Simulation summary

LiAsBr4 (C2/m) / PBEsol+D3 / V/N 25.1 Å³ per atom
ordered Si0.3Ge0.7 (Cm) / PBE / V/N 22.8 Å³ per atom
LaYCuS4 (I4mm), P = 20 GPa / PBEsol / V/N 16.8 Å³ per atom
PdAu2In3 (R3m) / PBE / V/N 23.0 Å³ per atom
MgZnSeTe (Pmm2), +1% biaxial strain in the (001) plane / PBEsol+U / V/N 27.3 Å³ per atom
ordered LiTa0.5Nb0.5O3 (R3) / PBE / V/N 10.9 Å³ per atom
BiSbS3 (C2/m) / PBE+D3(BJ) / V/N 24.0 Å³ per atom
Cd3HgS4 (P3m1), -2% uniaxial strain along [11-20] / PBEsol / V/N 24.8 Å³ per atom
ordered Hg0.5Mg0.5O (R3m) / SevenNet-l3i5 (machine-learned potential) / V/N 15.3 Å³ per atom
yttrium platinum antimonide (F-43m) / PBEsol / V/N 23.2 Å³ per atom; vs observed: volume 23.05 Å³/atom (diffraction)
ordered Ge0.625Si0.375 (P3m1), -2.4% uniaxial strain parallel to [0001] / PET-OMat-S (machine-learned potential) / V/N 22.0 Å³ per atom
CsAuSe (Cmcm), +3.6% uniaxial strain parallel to [100] / PBE / V/N 40.7 Å³ per atom; vs observed: unstrained CsAuSe (Cmcm): volume 35.34 Å³/atom (diffraction)
orthorhombic germanium(II) telluride / rev-vdW-DF2 / V/N 27.0 Å³ per atom; vs observed: GeTe (Fm-3m): volume 27.16 Å³/atom (diffraction)
YSeH (P-6m2), +2.4% uniaxial strain parallel to [11-20] / PBEsol / V/N 16.2 Å³ per atom
wurtzite cadmium(II) telluride (P6_3mc), starting from the wurtzite structure / PBE / V/N 35.9 Å³ per atom; vs observed: CdTe (F-43m): volume 34.01 Å³/atom (diffraction)
AlPb2NbO6 (Amm2), Amm2 atomic arrangement with 67% mixed pairs / SevenNet-0+D3(BJ) (machine-learned potential) / V/N 12.5 Å³ per atom
elemental manganese (I4/mmm) / PET-OMat-S (machine-learned potential) (remark: doubtful) / V/N 11.2 Å³ per atom; vs observed: Mn (I-43m): volume 12.21 Å³/atom (298 K, diffraction)
SiZrO4 (P-4m2), P = 3 GPa / SevenNet-l3i5 (machine-learned potential) / V/N 10.3 Å³ per atom; vs observed: SiZrO4 (I41/amd) at ambient pressure: volume 10.93 Å³/atom (diffraction)
copper thiogallate (P6_3/mmc) / LDA / V/N 18.6 Å³ per atom; vs observed: CuGaS2 (I-42d): volume 18.72 Å³/atom (diffraction)
ordered NiSi0.75Ge0.25 (Pm), (010)-plane biaxial strain: -3.6% / PBE / V/N 12.3 Å³ per atom
HfPtTe4 (P2/m) / r²SCAN+D3(BJ) / V/N 29.0 Å³ per atom
CoPt2Fe (P4/mmm) / EAM (force field) / V/N 12.9 Å³ per atom
Rb2BiNbO6 (Fm-3m) / r2SCAN / V/N 14.0 Å³ per atom
hcp Fe (P63/mmc), +1.5% uniaxial strain along [11-20] / PBE (remark: doubtful) / V/N 10.2 Å³ per atom; vs observed: unstrained Fe (Im-3m): volume 11.77 Å³/atom (300 K, diffraction)